Computed values

GGA-PBE run on Nd5CoBi9 in P4/n finished: unit-cell edge length a = 10.22 Å, c-axis lattice parameter = 8.963 Å
GGA-PBE run on B-Nb₂O₅ in C2/c, #15 finished: directionally averaged hole effective mass (harmonic mean) = 4.247 m0
PET-OMat-S (machine-learned potential) run on trigonal Ag₂In₃ in P-3m1, #164 (remark: without LO-TO splitting) finished: highest optical phonon frequency at Γ = 145 cm⁻¹
GGA-PBEsol run on monoclinic InScN₂ in Cm, #8, lattice fixed to that of InGaN₂ finished: minimum optical phonon frequency ω_min at the Γ point (imaginary modes negative) = 72.60 cm⁻¹
PBE+D3 run on halite (NaCl), uniaxial [111] strain of -1.5% finished: cell volume per atom = 23 Å³ per atom [experiment: unstrained NaCl (Fm-3m): volume 22.42 Å³/atom (295 K, diffraction)]
DFT-LDA run on Al2SeS, sheet (remark: without LO-TO splitting) finished: highest optical phonon frequency at Γ = 485 cm⁻¹
PBEsol+D3 run on h-GaTe finished: density of states within about 0.2 eV of the Fermi energy = 0.022 states/eV per atom
GGA-PBE run on monoclinic HgZnGa₄S₈ in C2, #5, at 1.5 GPa finished: theoretical lowest direct band-gap energy E_dir = 1.720 eV
PBE+U run on orthorhombic Na₇GdIn₄ in C222₁, #20 finished: cell volume per atom = 30 Å³ per atom
GGA-PBEsol run on KTaO3 in Pm-3m, +3% uniaxial strain along [110] (remark: doubtful) finished: minimum optical phonon frequency ω_min at the Γ point (imaginary modes negative) = -103.2 cm⁻¹
PET-OMAD-S (machine-learned potential) run on trigonal Zn₂SeTe in P3m1, #156 finished: formation energy per atom = -0.5 eV atom⁻¹
GGA-PBEsol run on orthorhombic LiGaVS₄ in Imma, #74, biaxial ε∥ = +1%, (100) plane finished: cell volume per atom = 18 Å³ per atom
optB88-vdW run on WZr3Te8 in Imm2 finished: cell volume per atom = 31 Å³ per atom
GGA-PBEsol run on rhombohedral Mg₂TiZrO₆ in R3, #146 finished: cell volume per atom = 11 Å³ per atom
LAK run on BiSb₃Te₆, free-standing 2D crystal finished: electron affinity (EA) = 4.1 eV
PET-MAD-S 1.6+D3(BJ) (machine-learned potential) run on W2Se3Te in P-6m2, P3m1 order with 9% unlike pairs finished: formation energy per atom = -0.5 eV atom⁻¹
r2SCAN+D3(BJ) run on monoclinic BiSbTe₃ in C2/m, #12, 56% unlike-species pairs, C2/m ordering (remark: doubtful: it includes the strain energy of another functional's geometry) finished: formation energy per atom = -0.2 eV atom⁻¹
GGA-PBE run on YFeSi in P4/nmm finished: cell volume per atom = 18 Å³ per atom
PET-OMat-S (machine-learned potential) run on cubic Mo₆PtAl in Pm-3, #200 finished: cell volume per atom = 16 Å³ per atom
GGA-PBE run on tetragonal Ca₃Cu₂O₄Cl₂ in I4/mmm, #139, +2.4% uniaxial deformation along [001], cell otherwise fixed finished: density of states within about 0.4 eV of the Fermi energy = 0.147 states/eV per atom, E_strain = 0.191 meV/atom, uniaxial stress (+ tensile, − compressive) = 0.410 GPa
MACE-MPA-0 (machine-learned potential) run on monoclinic NbGeSiO₆ in P2, #3 (remark: doubtful: it relaxed to a cell whose proportions differ from the given one's by over 8%) finished: formation energy per atom = -2.3 eV atom⁻¹
vdW-DF2 run on orthorhombic Ba₂BiTaO₆ in Pmm2, #25 finished: theoretical band gap = 2.0 eV [experiment: Ba2BiTaO6 (R-3): band gap 3.2 eV (film, 40 nm, optical absorption)]
PW91 run on tetragonal TiNb in I4₁/amd, #141 finished: density of states within about 0.4 eV of the Fermi energy = 1.614 states/eV per atom
optB88-vdW run on monoclinic GePb₃ in P2/m, #10 finished: formation energy per atom = 0.1 eV atom⁻¹
GGA-PBE run on rhombohedral Fe₂ScIn₃S₈ in R-3m, #166 finished: magnetic moment per atom = 0.6 μ_B/atom
revPBE+D3(BJ) run on tetragonal GaBP₂ in P-4m2, #115 (remark: doubtful: it includes the strain energy of another functional's geometry) finished: formation energy per atom = -0.2 eV atom⁻¹
r²SCAN run on w-AlN, lattice fixed to that of GaN finished: average nearest-neighbour interatomic distance = 1.942 Å, ⟨d⟩ from the Al site to its 4 NNs = 1.948 Å
PET-OMat-S (machine-learned potential) run on orthorhombic HfSiO₄ in Cmmm, #65, uniaxial [001] strain of -0.75% finished: E_strain = 0.629 meV/atom, uniaxial stress (+ tensile, − compressive) = -2.673 GPa
GGA-PBEsol run on monoclinic Li₂NiTiS₄ in P2/m, #10, uniaxial [001] strain of -1% finished: maximum distance from Li to its first-shell neighbors = 2.975 Å, mean ε_trans = 0.281 %
GGA-PBEsol run on rhombohedral Zn₈Se₇Te in R3m, #160, uniaxial [0001] strain of -1.5% finished: cell volume per atom = 23 Å³ per atom
SCAN run on monoclinic Ti₄CoNi₃Si₄ in Pm, #6, +2% (001) biaxial strain, out-of-plane dimension fixed finished: theoretical band gap = 0.0 eV
r²SCAN run on orthorhombic Nb₃TaO₈ in Cmmm, #65 finished: density of states within about 0.4 eV of the Fermi energy = 0.341 states/eV per atom